Computed values

C₁₄H₁₄Cl₂N₂OZn (P1̄), under 1 GPa pressure by rVV10 (remark: doubtful: the cell isn't fully relaxed) → mean atomic volume 9.9 A^3/atom [observed: C14H14Cl2N2OZn (P-1) at ambient pressure: volume 11.29 Å³/atom (293 K, diffraction)]
ZnFe2Se4 (C2/m) by DFT-LDA → mean atomic volume 16.8 A^3/atom
CsLaCdTe3 (Cmcm), +0.75% uniaxial strain along [100] by PET-OMat-S (machine-learned potential) → mean atomic volume 42.1 A^3/atom [observed: unstrained CsLaCdTe3 (Cmcm): volume 39.28 Å³/atom (293 K, diffraction)]
Li₂CdSn (F4̄3m) by DFT-LDA → mean atomic volume 18.1 A^3/atom
Ti2V2CN3 (Cmmm) by DFT (PBEsol) → mean atomic volume 9.0 A^3/atom
RuPtNi₃Al₅ (P4mm) by r2SCAN meta-GGA → mean atomic volume 12.6 A^3/atom
AgZn₂GaSe₄ (Pm) by DFT (PBEsol) → mean atomic volume 23.5 A^3/atom
Zr7Mo (I4/mmm) by PET-OMat-S (machine-learned potential) → mean atomic volume 21.8 A^3/atom
Cd₂ZnS₃ (Cc) by PET-OMat-S (machine-learned potential) → mean atomic volume 24.0 A^3/atom
TeSe₃O (P1), under uniaxial strain of +3% in the [010] direction by r2SCAN meta-GGA (remark: doubtful: the cells may differ in a second way, such as a distortion that only some of them made, so their differences needn't come from the stated change) → mean atomic volume 26.8 A^3/atom
C₁₀H₆B₂F₄N₄ (C2/m), under 4 GPa pressure by MACE-MPA-0+D3(BJ) (machine-learned potential) → mean atomic volume 9.4 A^3/atom [observed: C10H6B2F4N4 (C2/m) at ambient pressure: volume 11.02 Å³/atom (295 K, diffraction)]
ordered CoGa₀.₇₅Al₀.₂₅ (R3̄m), under 4.5 GPa pressure by HSE06 hybrid DFT → mean atomic volume 11.1 A^3/atom
Ni₅Cu₃ (Cmmm) by EAM (force field) → mean atomic volume 11.2 A^3/atom
AgAlGeO₄ (I4̄), I4̄ ordering, 100% unlike pairs by DFT (PBEsol) → mean atomic volume 14.2 A^3/atom
Cs5AuO2Te (P4/mmm) by LAK → mean atomic volume 40.3 A^3/atom
Hf3NbO8 (Cmmm) by WC → mean atomic volume 10.6 A^3/atom
ordered Sn₁.₅Ge₃.₅C (Cm) by DFT (PBEsol) → mean atomic volume 20.6 A^3/atom
ordered Cs₀.₅Rb₀.₅CuF₃ (I422) by r2SCAN+SOC → mean atomic volume 15.3 A^3/atom
TiNi5Cu2 (I4/mmm), -0.8% biaxial strain in the (001) plane by EAM (force field) → mean atomic volume 11.7 A^3/atom
Cu7In (Fm-3m) by HSE06 hybrid DFT → mean atomic volume 13.2 A^3/atom
Mo₆Al₇ (R3̄m), under uniaxial strain of -1% in the [0001] direction by PET-OMAD-S (machine-learned potential) → mean atomic volume 14.5 A^3/atom
HfTiPt₉In (I4/mmm) by r2SCAN meta-GGA → mean atomic volume 15.8 A^3/atom
anti-CdI2-type Ta₂C by PET-MAD-S 1.6 (machine-learned potential) → mean atomic volume 13.8 A^3/atom [observed: volume 13.77 Å³/atom (293 K, diffraction)]
B2 NiTi (Pm-3m) by PET-MAD-S 1.6 (machine-learned potential) → mean atomic volume 13.3 A^3/atom [observed: NiTi (P21/m): volume 13.64 Å³/atom (diffraction)]
Nb₁₅Co (Cmmm), under uniaxial strain of -1.6% in the [010] direction by r2SCAN meta-GGA → mean atomic volume 17.4 A^3/atom
MnAu₄Mg₃ (I4/mmm), +1.5% equibiaxial strain in (001) by DFT (PBEsol) → mean atomic volume 16.9 A^3/atom
C₂H₁₂Ga₂N₂ (P2₁/c), under 1.5 GPa pressure by r2SCAN+D3(BJ) → mean atomic volume 8.4 A^3/atom
C7H5As (Pc) by r2SCAN+D3(BJ)-ATM → mean atomic volume 12.5 A^3/atom
Cs₄AsI (P4/mmm), P2/m ordering, 67% unlike pairs by PET-MAD-S 1.6 (machine-learned potential) → mean atomic volume 58.2 A^3/atom
GeN (Pnnm) by HSE06 hybrid DFT (remark: doubtful: the cell may not be fully relaxed) → mean atomic volume 14.5 A^3/atom
PbP (R3̄m) by vdW-DF-C09 → mean atomic volume 28.7 A^3/atom
NbMoCo (Cm), under 5 GPa pressure by DFT (PBEsol) → mean atomic volume 14.1 A^3/atom